First-principles data

We ran DD-r2SCANH with spin-orbit coupling on La2ZrS5 (Pnma) (on the r2SCAN structure) and found that its theoretical E_g^dir is 2.07 eV. In experiments on Cl2Hg (Pnma), the band gap is 4.4 eV. We ran an optimally tuned hybrid with spin-orbit coupling on Cl2Hg (Pnma) (structure relaxed with r2SCAN+rVV10) and found that its theoretical band gap is 5.57 eV. When orthorhombic N2SiZn is calculated with r²SCAN, the theoretical E_g^dir is 4.18 eV. When Ru2VGe (Fm-3m) is calculated with GGA-PBEsol, the E_f is -0.37 eV atom⁻¹. Experimentally, AlP (F-43m) has a Debye temperature of 687 K (300 K). When B3 AlP is calculated with DFT-LDA, the longitudinal sound speed is 7.98 km/s, the shear sound velocity is 4.44 km/s and the Debye temp. is 537 K. We ran r2SCAN0 on Hg3S4Tl2 (C2/c) (structure relaxed with r2SCAN+rVV10) and found that its theoretical E_g^dir is 3.26 eV. In experiments on Li3N (P6/mmm), the formation enthalpy is -165 kJ/mol (298 K). When Li3N (P6/mmm) is calculated with HSE, the E_f is -0.38 eV atom⁻¹. In the lab, Cs2MgSe8Sn3 (P212121) shows a = 7.905, b = 12.766, c = 18.474 Å (293 K, diffraction, on the paper's own axes). We ran vdW-DF-cx on Cs2MgSe8Sn3 (P2_12_12_1) and found that its lattice parameter along the a axis is 7.889 Å, its b-axis lattice constant is 12.542 Å and its cell length c is 18.500 Å. When Mn5Si3O12 (Ia-3d) is measured, the bulk modulus is 151.6 GPa (garnet, single crystal, K0' = 6.4, high-pressure X-ray diffraction). When Mn5Si3O12 (Ia-3d) is calculated with r2SCAN+D3 (remark: D3 may have made this false), the incompressibility is 160 GPa. When AlCTi2 MAX phase is calculated with revPBE, the C33 is 262 GPa, the C44 is 106 GPa and the C66 is 118 GPa. As measured, Fe2Mo3O8 (P63mc) has a = 5.78, c = 10.061 Å (hexagonal polar, 275 K, neutron powder diffraction). When kamiokite (Fe2Mo3O8) is calculated with r²SCAN, the lattice parameter along the a axis is 5.774 Å and the cell length c is 9.916 Å. As measured, O12P3RbTi2 (R-3c) has a = 8.35, c = 23.43 Å (rhombohedral). When NZP-type O12P3RbTi2 is calculated with r2SCAN+D3, the lattice parameter along the a axis is 8.306 Å and the cell length c is 23.634 Å. When In (I4/mmm) is measured, the bulk modulus is 41.1 GPa (tetragonal, 298 K). We ran rev-vdW-DF2 on body-centered tetragonal In and found that its incompressibility is 38 GPa. As measured, CTa (Fm-3m) has a = 4.455 Å (rock-salt (B1), most probable value of several determinations). When rock-salt CTa (Fm-3m) is calculated with AM05, the lattice parameter along the a axis is 4.433 Å. When AgI3O9Pd (P-1) (single point on the r2SCAN geometry) is calculated with G0W0@r2SCAN, plus r2SCAN's shift by spin-orbit coupling, the theoretical band gap is 3.43 eV. We ran r2SCAN-L on B3Ba6S12Sb (P2_1/c) and found that its E_f is -1.60 eV atom⁻¹. When BaCu2GeS4 (P31) is measured, the volume is 21.65 Å³/atom (diffraction). When BaCu2GeS4 (P3_121) is calculated with rVV10, the V/N is 22.4 Å³/atom. When ClO3PbV (Pnma) is calculated with vdW-DF-cx, the V/N is 15.6 Å³/atom. In experiments on LiAl (Fd-3m), the formation enthalpy is -13 kcal/mol (298 K). We ran r²SCAN on beta-LiAl (Fd-3m) and found that its E_f is -0.19 eV atom⁻¹. When Ag2Nb(S2)(P2S6) (Pnma) (on the r2SCAN structure) is calculated with PBE0, the theoretical band gap is 3.37 eV. We ran GGA-PBEsol on PdCrO2 (R-3m) and found that its incompressibility is 185 GPa. When Nb2S11Tl4 (P-1) is calculated with HSE, the theoretical band gap is 2.07 eV. When CrSb2 (Pnnm) is calculated with r2SCANh, the E_f is -0.12 eV atom⁻¹. In the lab, KEuSiS4 (P21) shows a volume of 24.64 Å³/atom (170 K, diffraction). We ran LAK on KEuSiS4 (P21) and found that its V/N is 25.9 Å³/atom.